LuRhSe₃ (Pnma, orthorhombic) / r²SCAN / formation energy -1.21 eV per atom
CuAu-ordered copper aluminum diselenide / r²SCAN / formation energy -0.74 eV per atom
NaFe₂F₅ (P2₁/m, monoclinic) / GGA-PBE / formation energy -2.09 eV per atom
BaHfWO6 (P312) / PBE0 / formation energy -2.94 eV per atom
Na₂CdO₂ (C2, monoclinic) / HSE / formation energy -1.14 eV per atom
ordered LuOI₀.₅Br₀.₅ (P4mm, tetragonal) / HSEsol / formation energy -2.98 eV per atom
spinel cadmium chromite / GGA-PBE / formation energy -1.73 eV per atom
Cs2SrF4 (Cmce) / GGA-PBEsol / formation energy -3.20 eV per atom
CsBa(CO₃)F (P6̄m2, hexagonal) / r2SCAN+rVV10 / formation energy -2.62 eV per atom
Ni2TlGe2 (I4/mmm) / r2SCAN+rVV10 / formation energy 0.07 eV per atom
BaCaSi (Pnma, orthorhombic) / LAK / formation energy -0.45 eV per atom
Zr₃MnSb₅ (P6₃/mcm, hexagonal) / r²SCAN / formation energy -0.42 eV per atom
Ba₃In₂O₅Te (P4/mmm, tetragonal) / HSE / formation energy -2.10 eV per atom
Ca4Pt4CuAg (Pmmm) / r²SCAN / formation energy -0.81 eV per atom
Ta₃Os₂Ir₅Cu₁₀ (P4/mmm, tetragonal) / GGA-PBE / formation energy -0.21 eV per atom
Bi2Se3 (R-3c) / r2SCAN+rVV10 / formation energy -0.36 eV per atom [experimental value: Bi2Se3 (R-3m): formation enthalpy = -33.9 kcal/mol, or -0.294 eV/atom (298 K, vapour pressure)]
LiCdAlF₆ (R3̄, rhombohedral) / r2SCAN+rVV10 / formation energy -3.19 eV per atom
Ir2Cu3Au3Be4 (P4/mmm) / r²SCAN / formation energy -0.29 eV per atom
YPd₂As₂ (I4/mmm, tetragonal) / r²SCAN / formation energy -0.85 eV per atom
Ti₃VFe₅Al (R3̄m, rhombohedral) / r²SCAN / formation energy -0.23 eV per atom
PbNiBr6 (P42/m) / r2SCAN+rVV10 / formation energy -0.56 eV per atom
LaFeO₃ (lanthanum ferrite) (I4/mcm, tetragonal) / r2SCAN+U / formation energy -2.83 eV per atom [experimental value: LaFeO3 (Pnma): formation enthalpy = -1374 kJ/mol (298 K)]
Ca2EuSiO5 (P4mm) / r²SCAN / formation energy -3.11 eV per atom
BaAg2SiS4 (I-42m) / r²SCAN / formation energy -1.07 eV per atom